Simulation summary

According to vdW-DF-cx, AlBSb2 [P-4m2, no. 115] has a mean atomic volume of 23.9 Å3/atom.

At the AM05 level, AlTaTiW [F-43m, no. 216] shows a mean atomic volume of 15.9 Å3/atom.

Experiment gives AgBaBi (P63/mmc) a volume of 32.39 Å³/atom (diffraction). At the LDA level, AgBaBi [P63/mmc, no. 194] shows a mean atomic volume of 30.9 Å3/atom.

Experiment gives LiAlSi (F-43m) a volume of 17.38 Å³/atom (diffraction). At the PBEsol+D3(BJ) level, LiAlSi [F-43m] shows a mean atomic volume of 16.5 Å3/atom.

According to PET-OMat-S (machine-learned potential), AgCuIn [F-43m, no. 216] has a mean atomic volume of 19.9 Å3/atom.

Experiment gives NaSn (I41/acd) a volume of 29.85 Å³/atom (295 K, diffraction). According to PBEsol, NaSn [P4/mmm, no. 123] has a mean atomic volume of 25.3 Å3/atom.

Experimentally, Bi (R-3m) has a volume of 35.07 Å³/atom (78 K, diffraction). According to PBE, simple cubic bismuth [Pm-3m, no. 221] has a mean atomic volume of 35.1 Å3/atom.

Measurements on MgTe2 (Pa-3) find a volume of 28.89 Å³/atom (diffraction). At the PET-OMAD-S (machine-learned potential) level, pyrite-type magnesium ditelluride shows a mean atomic volume of 28.6 Å3/atom.

When unstrained Mg2Sb2Sr (P-3m1) is measured, the volume is 29.96 Å³/atom (diffraction). According to r2SCAN, Mg2Sb2Sr [P-3m1, no. 164] (-1% equibiaxial strain in (0001)) has a mean atomic volume of 30.0 Å3/atom.

At the PW91 level, Al2NbRu3 [P-3m1, no. 164] shows a mean atomic volume of 14.5 Å3/atom.

As measured, unstrained BaSe (Fm-3m) has a volume of 35.94 Å³/atom (diffraction). At the PET-OMat-S (machine-learned potential) level, rock-salt BaSe [Fm-3m] (-2% uniaxial strain along [111]) shows a mean atomic volume of 37.1 Å3/atom.

In the lab, BN (F-43m) shows a volume of 5.91 Å³/atom (diffraction). At the PBE+rVV10L level, BN (boron nitride) [P-6m2, no. 187] shows a mean atomic volume of 9.2 Å3/atom.